First-principles data

Task: estimate the r2SCAN meta-GGA result for Mn1 Pt14 Sn1 (P4/mmm).
Answer: formation energy per atom -0.2 eV atom⁻¹

Q: What does HSE06 hybrid DFT give for Ba1 Br6 La1 Na1 (P3) ((0001)-plane biaxial strain: +0.5%)?
A: The theoretical Eg (direct) is 5.176 eV, the E_strain is 0.167 meV per atom and the direction-averaged in-plane stress σip (positive for tension) is 0.178 GPa.

Task: estimate the DFT-LDA result for AgAuBi8 (C222) (on the lattice of AgAuSn8) (remark: doubtful).
Answer: density of states within about 0.2 eV of the Fermi energy 0.458 states/eV per atom

Q: What does DFT (PBEsol) give for Al4 S1 Se4 Te1 (Pmm2) ((100)-plane biaxial strain: -1.5%) (remark: doubtful)?
A: The directional harmonic mean hole mass ⟨1/mh*⟩⁻¹ is 0.579 m0.

Q: What does PET-OMat-S (machine-learned potential) give for Hf2CoNiSi2Ge2 (P1) (P1 order with 50% unlike pairs)?
A: The Hill shear modulus is 37.59 GPa, the polycrystalline Young's modulus (Hill) is 103.5 GPa, the max. Γ phonon freq. (computed cell) is 363.7 cm⁻¹, the energy measured from that of the Pm ordering with an unlike-pair fraction of 75% is 7.511 meV per atom, the Hill-averaged Poisson ratio is 0.377 and the longitudinal wave speed cL in a polycrystal is 4.495 km/s.

Q: What does PET-OMat-S (machine-learned potential) give for Al5 Co1 Gd1 (P4/mmm)?
A: The atomic volume is 17 A^3/atom.

Q: What does SCAN+rVV10 give for Al1 As1 P1 Sc1 (Cm)?
A: The formation energy per atom is -0.8 eV atom⁻¹.

Q: What does r2SCAN meta-GGA give for Y4CGa2 (I4/mmm)?
A: The atomic volume is 24 A^3/atom.

Task: estimate the TPSS result for I2 Pd1 Te1 (P2₁/m) (shear strain of +2.25% between the [100] and [010] directions) (remark: doubtful: this method may have relaxed the cell to another structure than the given one).
Answer: density of states within about 0.2 eV of the Fermi energy 0.088 states/eV per atom

Q: What does DFT (PBEsol) give for CdZn4Se2Te3 (C2/m) (at 1.5 GPa)?
A: The density of states within about 0.2 eV of the Fermi energy is 0.324 states/eV per atom.

Task: estimate the DFT-LDA result for Cd1 Hg2 S5 Zn2 (R3m) (remark: doubtful: it includes the strain energy of another functional's geometry).
Answer: formation energy per atom -0.7 eV atom⁻¹

Task: estimate the r²SCAN+D3(BJ) result for C₄H₉NO₄S (Pc).
Answer: atomic volume 9 A^3/atom
Experimentally, it has a volume of 9.66 Å³/atom (133 K, diffraction).

Q: What does r2SCAN meta-GGA give for titanite-type CaGe2O5 (C2/c) (-2.4% biaxial strain in the (100) plane)?
A: The largest O–ligand distance in the first coordination shell is 1.972 Å and the relative change in the (100) interplanar spacing is 1.110 %.

Task: estimate the DFT (PBEsol) result for wurtzite ZnTe (P6₃mc).
Answer: atomic volume 28 A^3/atom
In the lab, it shows a volume of 27.59 Å³/atom (diffraction).

Task: estimate the PET-OMat-S (machine-learned potential) result for Cu1 In1 Se2 (C2/m).
Answer: transverse elastic wave velocity in the polycrystal 1.737 km/s and Debye temperature from elastic constants 209.2 K
Experimentally, Cu1 In1 Se2 (chalcopyrite, I-42d) has a Debye temperature of 222 K (calorimetric, 0 K value, low-temperature specific heat). Experimentally, Cu1 In1 Se2 (diamond-like, I-42d) has a transverse speed of sound of 2.1 km/s (literature experiment).

Task: estimate the HSE06 hybrid DFT result for I4 Mg1 Na2 (Cmmm).
Answer: atomic volume 37 A^3/atom

Q: What does SevenNet-0 (machine-learned potential) give for Nb1 Ni4 Ru2 Si10 W1 (C2) (under an applied pressure of 3 GPa)?
A: The atomic volume is 14 A^3/atom.

Task: estimate the WC result for Ca1 Ga1 Pb1 (P6₃/mmc) (remark: doubtful: it includes the strain energy of another functional's geometry).
Answer: formation energy per atom -0.5 eV atom⁻¹

Task: estimate the r²SCAN50 result for hexagonal CrSi₂ (uniaxial strain ∥ [112̄0]: +2%).
Answer: theoretical Eg (direct) 4.376 eV
In the lab, unstrained CrSi2 (P6222) shows a smallest direct gap of 0.67 eV (optical absorption).

Task: estimate the r2SCAN meta-GGA result for C5 Hf1 Nb2 Si2 (R3m) ((0001)-plane biaxial strain: -3%).
Answer: density of states within about 0.2 eV of the Fermi energy 0.379 states/eV per atom, E_strain 29.48 meV per atom and direction-averaged in-plane stress σip (positive for tension) -12.51 GPa

Task: estimate the PBEsol+D3(BJ) result for F1 Na3 Te1 (Pm3̄m) ((001)-plane biaxial strain: +1.5%).
Answer: directional harmonic mean hole mass ⟨1/mh*⟩⁻¹ 0.739 m0, E_strain 1.758 meV per atom and direction-averaged in-plane stress σip (positive for tension) 1.191 GPa

Task: estimate the DFT (PBEsol) result for Mg1 Zn2 (C2/c) ((001)-plane biaxial strain: +1.5%).
Answer: atomic volume 16 A^3/atom
Experiment gives unstrained Mg1 Zn2 (P63/mmc) a volume of 16.23 Å³/atom (diffraction).

Task: estimate the Stillinger-Weber (force field) result for beta-HgS (F-43m) (+0.75% biaxial strain in the (001) plane).
Answer: atomic volume 25 A^3/atom
Experiment gives unstrained HgS (F-43m) a volume of 25.05 Å³/atom (diffraction).

Q: What does DFT (PBEsol) give for Ag2 Bi1 Cl6 K1 (R3̄)?
A: The electron effective mass is 0.85 m0.